Q: What does LDA give for Cu₂HgSnS₂Te₂ (space group C2, monoclinic) (remark: doubtful: it includes the strain energy of another functional's geometry)?
A: The E_form is -0.2 eV per atom.

Task: estimate the PET-OMat-S (machine-learned potential) result for CdSnCl₆ (space group R3̄, rhombohedral).
Answer: E_form -1.1 eV per atom

Q: What does PBEsol give for Ag₃AuS₂ (space group R32, rhombohedral)?
A: The bulk elastic modulus is 56 GPa.

Task: estimate the WC result for TaCoSi (space group F4̄3m, cubic).
Answer: volume per atom 14 Å3/atom

Q: What does r²SCAN give for Sc₄C₂SbAs (space group P6̄m2, hexagonal) ((112̄0) plane strained biaxially by -1%)?
A: The volume per atom is 17 Å3/atom.

Q: What does PBEsol give for InMnVF₆ (space group P312, trigonal)?
A: The magnetic moment is 0.8 μB/atom.

Task: estimate the rev-vdW-DF2 result for C₁₀H₈I₂N₂Pt (space group C2/c, monoclinic) (at a pressure of 6 GPa) (remark: doubtful).
Answer: conduction-band effective mass 2.42 m0

Q: What does SevenNet-0 (machine-learned potential) give for ZrMn₃Pd₁₂ (space group P4/mmm, tetragonal)?
A: The volume per atom is 16 Å3/atom.

Q: What does r²SCAN give for tantalum pentoxide (Ta₂O₅) (space group Cmmm, orthorhombic) (+1.8% shear, axes [001] and [100])?
A: The computed energy band gap is 2.7 eV.
Experiment gives unstrained Ta2O5 (phase not stated) a band gap of 4.0 eV (approximate).

Task: estimate the GAM result for InGaS₃ (space group P6₁, hexagonal).
Answer: conduction-band effective mass 0.27 m0

Task: estimate the LDA result for PuRu₂ (space group P6₃/mmc, hexagonal).
Answer: mean density of states in a window of roughly ±0.4 eV centred on EF 2.182 states/eV per atom, spin polarization near EF 55.29 % and max. atomic spin moment ms 4.303 μB

Q: What does HSE06 give for CdIrF₆ (space group R3̄, rhombohedral)?
A: The computed energy band gap is 2.1 eV.

Task: estimate the MS-PBEl result for RuAg₂Cu₃ (space group P3m1, trigonal).
Answer: mean density of states in a window of roughly ±0.2 eV centred on EF 0.553 states/eV per atom and max. atomic spin moment ms 0.819 μB

Q: What does PET-OMat-S (machine-learned potential) give for Co2Pt2Cu (space group Imm2)?
A: The volume per atom is 13 Å3/atom.

Task: estimate the r²SCAN result for Y8Te3 (space group C2/m) (-1% biaxial strain in the (100) plane).
Answer: mean density of states in a window of roughly ±0.4 eV centred on EF 0.935 states/eV per atom, strain energy Es 2.054 meV atom⁻¹ and avg. in-plane stress (+ = tension) -1.133 GPa

Q: What does MACE-MPA-0 (machine-learned potential) give for A15 Ti₃Ir (uniaxial strain ∥ [110]: +0.75%)?
A: The volume per atom is 15 Å3/atom.
In the lab, unstrained Ti3Ir (Pm-3n) shows a volume of 15.64 Å³/atom (diffraction).

Q: What does MEAM (force field) give for MnNi₂Co₃ (space group C2/m, monoclinic)?
A: The bulk elastic modulus is 194 GPa.

Task: estimate the LDA result for CrFe₃Te₄ (space group P4̄3m, cubic) (remark: doubtful: it includes the strain energy of another functional's geometry).
Answer: E_form 0.3 eV per atom

Task: estimate the MACE-MPA-0 (machine-learned potential) result for SrCoCuGa₂ (space group P4/mmm, tetragonal).
Answer: bulk elastic modulus 64 GPa

Task: estimate the PET-MAD-S 1.6 (machine-learned potential) result for KCd₂Hg₂Sb₃ (space group R3̄m, rhombohedral).
Answer: E_form -0.2 eV per atom

Task: estimate the PET-MAD-S 1.6 (machine-learned potential) result for Ta₆TiRu (space group I4/mmm, tetragonal) (remark: without LO-TO splitting).
Answer: maximum zone-center phonon frequency (no LO-TO splitting) 215 cm⁻¹

Q: What does vdW-DF2 give for YNi₄SnAl₂ (space group R3̄m, rhombohedral) (in the YNi₄GaAl₂ lattice)?
A: The mean density of states in a window of roughly ±0.2 eV centred on EF is 0.630 states/eV per atom.

Q: What does PBE+U give for Cs₂KMn₂F₇ (space group I4/mmm, tetragonal)?
A: The magnetic moment is 0.0 μB/atom.

Task: estimate the PBEsol result for hafnium monosulfide (HfS) (space group I4₁md, tetragonal).
Answer: computed energy band gap 0.0 eV